With r²SCAN, we obtain for hexagonal Li2CoSi3 in No. 194 a volume of 13.0 Å³/atom.

With r²SCANh, we obtain for hexagonal Pb3Cd2O8 in No. 186 a volume of 14.7 Å³/atom.

Calculations on trigonal ScHf3Be4Ge4 in No. 164 with GGA-PBEsol yield a volume of 14.6 Å³/atom.

Calculations on rhombohedral TaNbO2 in No. 166 with r²SCAN yield a volume of 12.5 Å³/atom.

Calculations on trigonal Y3Th6N8 in No. 162 with r²SCAN yield a volume of 17.4 Å³/atom.

Calculations on cubic Cd4SeS3 in No. 215 with r²SCAN+rVV10 yield a volume of 25.8 Å³/atom.

Calculations on Sc3NiC4 in Immm with LDA yield a volume of 10.6 Å³/atom.

With r²SCAN, we obtain for alpha-NaSbS2 a volume of 24.4 Å³/atom. In experiments on NaSbS2 (P-1), the volume is 23.95 Å³/atom (diffraction).

Calculations on orthorhombic CrFeAl4 in No. 65 with revTPSS yield a volume of 13.2 Å³/atom.

Calculations on monoclinic Cd(IO3)2 in No. 14 with r²SCAN+rVV10 yield a volume of 14.5 Å³/atom. When Cd(IO3)2 (P212121) is measured, the volume is 15.86 Å³/atom (diffraction).

Calculations on monoclinic Li2CaSnGeTe4 in No. 8 with r²SCANh yield a volume of 28.5 Å³/atom.

With r²SCAN+D4, we obtain for GeNbOI4F in C2 a volume of 30.1 Å³/atom.

With r²SCAN, we obtain for Mg2SnO4 in P4122 a volume of 11.5 Å³/atom.

With r²SCAN, we obtain for hexagonal Zr3B4S in No. 187 a volume of 12.0 Å³/atom.

Calculations on cubic SrMnO3 with HSE06 yield a volume of 10.8 Å³/atom. In experiments on SrMnO3 (P63/mmc), the volume is 11.64 Å³/atom (diffraction).

With r²SCAN, we obtain for triclinic Sc11Nb3O24 in No. 1 a volume of 11.4 Å³/atom.

Calculations on orthorhombic Ge2N2Te in No. 36 with r²SCAN yield a volume of 18.5 Å³/atom.

With r²SCAN, we obtain for tetragonal Y2Ir3Ge5 in No. 128 a volume of 17.5 Å³/atom.

Calculations on trigonal Mo2Tc5Ge2 in No. 156 with r²SCAN yield a volume of 14.4 Å³/atom.

Calculations on orthorhombic LaBi2 in No. 58 with r²SCAN+rVV10 yield a volume of 32.0 Å³/atom.

With r²SCAN+U, we obtain for tetragonal Ac2CuO4 in No. 139 a volume of 14.6 Å³/atom.

With r²SCAN, we obtain for MgGaAlO4 in P4122 a volume of 9.6 Å³/atom.

With vdW-DF-cx, we obtain for 3R-MoTe2 a volume of 24.8 Å³/atom. Experimentally, MoTe2 (P63/mmc) has a volume of 24.96 Å³/atom (diffraction).

With r²SCAN+rVV10, we obtain for tetragonal Nd2Bi in No. 139 a volume of 31.7 Å³/atom.

Calculations on cubic RbAu in No. 216 with r²SCAN+rVV10 yield a volume of 56.6 Å³/atom. As measured, RbAu (Pm-3m) has a volume of 34.41 Å³/atom (293 K, diffraction).

With r²SCAN, we obtain for orthorhombic Mg5Rh6Tl in No. 71 a volume of 15.2 Å³/atom.

With HSE06+D3, we obtain for hexagonal Rb2LiSb in No. 194 a volume of 34.5 Å³/atom.

With r²SCAN, we obtain for orthorhombic Y5Ga2Pb11 in No. 65 (spin-restricted) a volume of 27.5 Å³/atom.

With HSE06+D3, we obtain for tetragonal Ba2Mg3CdAs4 in No. 115 a volume of 24.3 Å³/atom.

With r²SCAN, we obtain for cubic LaPt3Se4 in No. 223 a volume of 21.9 Å³/atom.

Calculations on TlYO3 in P-3c1 with r²SCAN yield a volume of 14.9 Å³/atom.

With r²SCAN, we obtain for rhombohedral Ni2PdSn4 in No. 166 a volume of 19.1 Å³/atom.